GGA-PBE run on fcc Pd(111), 11.4-Å-thick slab finished: E_vac − EF = 5.23 eV; vs measured: work function 5.44 eV ((111) face)
GGA-PBE run on Ru2Ir (Immm), (100) surface, 8.1 Å film finished: E_vac − EF = 4.45 eV
GGA-PBEsol run on rhombohedral Bi(0001) (R-3m, No. 166), 19.2-Å-thick slab finished: E_vac − EF = 4.18 eV; vs measured: Bi (R-3m): work function 4.4 eV (average of many determinations)
GGA-PBE run on B2 ScCd(110), 14.8-Å-thick slab finished: E_vac − EF = 3.84 eV
PBE+D3(BJ) run on LaCI (C2/m), sheet, 1 layer finished: E_vac − EF = 4.58 eV
GGA-PBEsol run on CoCu (P-6m2), (11-20) surface, 6.1 Å film finished: E_vac − EF = 4.57 eV
r²SCAN run on Ta2W2Mo(010) (Cm, No. 8), 6.7-Å-thick slab finished: E_vac − EF = 4.82 eV
PW91 run on TaNbAsP(010) (Imm2, No. 44), 5.1-Å-thick slab finished: E_vac − EF = 4.49 eV